{"compound": "SnGeTe2", "space_group": "Pm, No. 6", "method": "DFT-PBE", "minimum distance from Ge to its nearest neighbors [Å]": 2.836, "longest Ge–X distance (X = first-shell neighbor) [Å]": 2.881}
{"compound": "GaVC2", "space_group": "P3m1, No. 156", "system": "+3.6% biaxial strain in (0001), no Poisson relaxation", "method": "PET-MAD-S 1.6 (machine-learned potential)", "E_strained − E_unstrained [meV per atom]": 40.68, "mean in-plane normal stress in the tension-positive convention [GPa]": 13.86}
{"compound": "rock-salt CsH", "space_group": "Fm-3m", "method": "DFT-PBEsol", "mass density [g/cm³]": 3.649, "mean NN distance [Å]": 3.123, "a-axis lattice constant [Å]": 6.247, "H-site bond length averaged over the 6 nearest neighbours [Å]": 3.123, "expt.": "density 3.42 g/cm³ (cubic, 298 K), a = 6.39 Å (powder, 300 K)"}
{"compound": "rock-salt niobium(IV) carbide", "space_group": "Fm-3m, No. 225", "method": "SCAN", "electronic DOS in a window of about ±0.2 eV centered on the Fermi energy [states/eV per atom]": 0.358, "average electron speed at the Fermi level [10⁵ m/s]": 8.341}
{"compound": "KLaNb2O6", "space_group": "P4/mmm, No. 123", "method": "AM05", "electronic DOS in a window of about ±0.2 eV centered on the Fermi energy [states/eV per atom]": 0.287}
{"compound": "BaSrHf2O6", "space_group": "P4/mmm, No. 123", "system": "+2% biaxial strain in (001), no Poisson relaxation", "method": "revTPSS", "CBM effective mass [m0]": 0.49}
{"compound": "Li3AsO4", "space_group": "Pmn21", "system": "+1.5% biaxial strain in the (001) plane", "method": "r²SCAN+D4", "CBM effective mass [m0]": 0.59}
{"compound": "InGaSe2", "system": "two-dimensional structure", "method": "HSE06@PBE", "remark": "doubtful", "CBM depth below vacuum [eV]": 4.21}
{"compound": "scandium niobate", "space_group": "P2_1/c, No. 14", "method": "DFT-PBE", "Sc-site bond length averaged over the 6 nearest neighbours [Å]": 2.181}
{"compound": "Mg4Se3Te", "space_group": "P3m1", "system": "-0.8% uniaxial strain along [1-100]", "method": "DFT-PBEsol", "mean transverse normal strain [%]": 0.291}
{"compound": "PtCoSi4", "space_group": "R-3m", "method": "MACE-MPA-0 (machine-learned potential)", "remark": "without LO-TO splitting", "highest phonon wavenumber at q = 0 (without LO–TO splitting) [cm^-1]": 357}
{"compound": "Mg2TiGeO6", "space_group": "R3, No. 146", "system": "+3.6% biaxial strain in (0001), no Poisson relaxation", "method": "DFT-PBEsol", "orientationally averaged effective hole mass (harmonic average) [m0]": 1.176, "E_strained − E_unstrained [meV per atom]": 34.68, "mean in-plane normal stress in the tension-positive convention [GPa]": 14.75}
{"compound": "W4As3Te2Cl3", "space_group": "Pm, No. 6", "method": "PBE+D3(BJ)", "electronic DOS in a window of about ±0.4 eV centered on the Fermi energy [states/eV per atom]": 0.475}
{"compound": "metallic rhodium", "method": "DFT-r2SCAN", "electronic DOS in a window of about ±0.2 eV centered on the Fermi energy [states/eV per atom]": 1.256, "average electron speed at the Fermi level [10⁵ m/s]": 6.328, "isotropic shear modulus μ (Hill approximation) [GPa]": 165.9, "Hill Young's modulus E_H [GPa]": 416.4, "C11 [GPa]": 451.6, "C12 [GPa]": 199.0, "expt.": "shear modulus 149 GPa, Young's modulus 386.4 GPa (fcc), C11 412.6 GPa (single crystal, 300 K), C12 194 GPa (fcc, 300 K)"}
{"compound": "CuGaAsCl", "space_group": "R3m, No. 160", "method": "PBE+D3(BJ)", "remark": "doubtful", "average electron speed at the Fermi level [10⁵ m/s]": 5.998}
{"compound": "cubic boron arsenide", "system": "P = 3 GPa", "method": "DFT-PBEsol", "a-axis lattice constant [Å]": 4.744, "mass density [g/cm³]": 5.333, "mean NN distance [Å]": 2.054, "B-site bond length averaged over the 4 nearest neighbours [Å]": 2.054, "expt.": "BAs (F-43m) at ambient pressure: a = 4.777 Å, density 5.22 g/cm³"}
{"compound": "WMoO6", "space_group": "Pm", "system": "-2% biaxial strain in the (001) plane", "method": "DFT (LDA)", "theoretical E_g^dir [eV]": 1.880}
{"compound": "Mg4ZnO5", "space_group": "I4/m, No. 87", "system": "ε_biax = +2% in the (001) plane", "method": "DFT-PBEsol", "a-axis lattice constant [Å]": 6.812, "c-axis length [Å]": 4.163, "mass density [g/cm³]": 4.171, "mean NN distance [Å]": 2.082, "minimum distance from Zn to its nearest neighbors [Å]": 2.081, "longest Zn–X distance (X = first-shell neighbor) [Å]": 2.189}
{"compound": "MoCo2Al", "space_group": "P4/mmm", "system": "on the lattice of TiCo2Al", "method": "DFT-PBEsol", "remark": "doubtful", "elastic-constant Debye temperature T_D [K]": 422.0}
{"compound": "In2AlP3", "space_group": "P3m1, No. 156", "system": "ε_biax = -1% in the (11-20) plane", "method": "HSE06@PBE", "theoretical E_g^dir [eV]": 1.825}
{"compound": "Cs2InScBr6", "space_group": "Fm-3m, No. 225", "method": "DFT-PBE", "Poisson's ratio (Hill)": 0.372}
{"compound": "GaAl2AsSb2", "space_group": "P3m1", "method": "DFT-PBE", "remark": "without LO-TO splitting", "highest phonon wavenumber at q = 0 (without LO–TO splitting) [cm^-1]": 340}
{"compound": "RuFe3Sn4", "space_group": "R3", "method": "PET-OMat-S (machine-learned potential)", "isotropic shear modulus μ (Hill approximation) [GPa]": 38.76, "Hill Young's modulus E_H [GPa]": 100.3, "C11 [GPa]": 144.5, "C12 [GPa]": 80.26, "C13 [GPa]": 32.59, "C33 [GPa]": 152.8}
{"compound": "rock-salt ScS", "space_group": "Fm-3m", "system": "-1% biaxial strain in the (001) plane", "method": "WC", "remark": "without LO-TO splitting", "highest phonon wavenumber at q = 0 (without LO–TO splitting) [cm^-1]": 342}
{"compound": "Ba2ZrHfO6", "space_group": "P4/mmm", "method": "DFT-PBE", "formation energy per atom [eV/atom]": -3.36}
{"compound": "B5P2As2Sb", "space_group": "Imm2, No. 44", "method": "DFT-r2SCAN", "lowest zone-center optical phonon frequency (negative if imaginary) [cm^-1]": 115.8}
{"compound": "orthorhombic magnesium silicon nitride", "space_group": "Pna2_1, No. 33", "system": "ε_biax = -1% in the (010) plane", "method": "DFT-PBEsol", "average volume per atom [Å3/atom]": 10.5}
{"compound": "Co2PtSi6", "space_group": "P-3m1, No. 164", "method": "MACE-MPA-0 (machine-learned potential)", "lowest zone-center optical phonon frequency (negative if imaginary) [cm^-1]": 60.94}
{"compound": "IGZO", "space_group": "R3m, No. 160", "system": "+1.5% biaxial strain in (0001), no Poisson relaxation", "method": "DFT-PBE", "remark": "doubtful", "orientationally averaged effective hole mass (harmonic average) [m0]": 0.955}
{"compound": "W6AlSiC4", "space_group": "P-6m2, No. 187", "method": "PW91", "electronic DOS in a window of about ±0.4 eV centered on the Fermi energy [states/eV per atom]": 0.611}
{"compound": "Ru4GeSi", "space_group": "P-6m2, No. 187", "method": "DFT-r2SCAN", "electronic DOS in a window of about ±0.2 eV centered on the Fermi energy [states/eV per atom]": 0.897, "spin polarisation near the Fermi level [%]": -47.51, "largest atomic spin magnetic moment [μ_B]": 1.044}
{"compound": "alpha-stannous oxide", "method": "vdW-DF2", "remark": "doubtful: it relaxed to a cell whose proportions differ from the given one's by over 8%", "average volume per atom [Å3/atom]": 22.3, "expt.": "volume 18.13 Å³/atom (296 K, diffraction)"}